DFT results

At the GGA-PBE level, tetragonal LaMnZn2 (space group P4/mmm, No. 123) ((001) in-plane biaxial strain of -2.25%, no out-of-plane cell relaxation) shows a magnetic moment of 0.80 μB/atom.
According to LDA, VO2 (space group Pmc21) (+4.5% biaxial strain in the (001) plane) (remark: not the ground state) has a magnetic moment of 0.00 μB/atom.
At the HSEsol level, cubic gadolinium sesquioxide (Gd2O3) (space group Ia-3, No. 206) shows a magnetic moment of 2.80 μB/atom.
At the r²SCAN level, tetragonal Bi2RuVO6 (space group P4/mmm, No. 123) (at 8 GPa) (remark: doubtful) shows a magnetic moment of 0.07 μB/atom.
According to r²SCAN, tetragonal FeCo2MnNi4 (space group P-4m2, No. 115) has a magnetic moment of 1.54 μB/atom.
At the LAK level, tetragonal CaMnPb (space group P4/nmm, No. 129) (using the CaMnSn cell parameters) shows a magnetic moment of 1.48 μB/atom.
At the HSE06 level, a 2D sheet of CdNiCl4 shows a magnetic moment of 0.33 μB/atom.
According to r²SCAN+rVV10, orthorhombic Bi2FeAlO6 (space group Pmm2, No. 25) (remark: not the ground state) has a magnetic moment of 0.50 μB/atom.
At the PBE+U level, BiCrO3 (space group R32) shows a magnetic moment of 0.60 μB/atom. Experimentally, BiCrO3 (C2/c) has a saturation moment per atom of 0.01 μB (in a saturating field, approximate weak net moment of antiferromagnet, below 120 K).
According to revPBE, monoclinic VPtTe4 (space group P2/m, No. 10) has a magnetic moment of 0.27 μB/atom.
At the r²SCAN level, hexagonal CoPd3 (space group P63/mmc, No. 194) (using the CoNi3 cell parameters) shows a magnetic moment of 0.77 μB/atom. In the lab, unstrained CoPd3 (alloy, Fm-3m) shows a saturation moment per atom of 0.85 μB (magnetic induction).
At the GGA-PBE level, CrFeO3 (space group R32) (+2.25% biaxial strain in the (11-20) plane, other dimensions held) shows a magnetic moment of 0.00 μB/atom.
At the GGA-PBEsol level, FeCoPtNi (space group Pmmm) (-0.75% uniaxial strain along [010]) shows a magnetic moment of 1.39 μB/atom. Measurements on unstrained Fe0.25Co0.25Ni0.25Pt0.25 (alloy, Fm-3m) find a saturation moment per atom of 1.464 μB (magnetization isotherm at 50 K).
According to GGA-PBE, cubic neodymium monoselenide (NdSe) (space group Fm-3m, No. 225) (using the NdTe cell parameters) has a magnetic moment of 1.91 μB/atom.
According to GGA-PBEsol, monoclinic MgMnTe2 (space group Cm, No. 8) (ε_[001] = +2.25%, uniaxial) has a magnetic moment of 0.00 μB/atom.
According to GGA-PBEsol, cubic KNaVF6 (space group F-43m, No. 216) has a magnetic moment of 0.11 μB/atom.
At the PBE+D3(BJ) level, hexagonal FeTaS4 (space group P-6m2, No. 187) (-3% biaxial strain parallel to (0001)) shows a magnetic moment of 0.24 μB/atom.
According to LDA, Nb2TiVS8 (space group Cm) has a magnetic moment of 0.00 μB/atom.
According to GGA-PBE, orthorhombic FeCoNi2 (space group Pmm2, No. 25) (ε_[001] = +1%, uniaxial) has a magnetic moment of 1.43 μB/atom.
At the PBE+U level, Pb3Mn2O7 (space group I4/mmm) shows a magnetic moment of 0.51 μB/atom.
According to r²SCAN, Na2CaCrF7 (space group Ima2) has a magnetic moment of 0.27 μB/atom.
At the r²SCAN level, orthorhombic PbNi2O3 (space group Cmmm, No. 65) shows a magnetic moment of 0.21 μB/atom.
According to LDA, trigonal VSnSe4 (space group P3m1, No. 156) has a magnetic moment of 0.18 μB/atom.
According to revTPSS, tetragonal Pb2ZrRuO6 (space group P4/mmm, No. 123) has a magnetic moment of 0.21 μB/atom.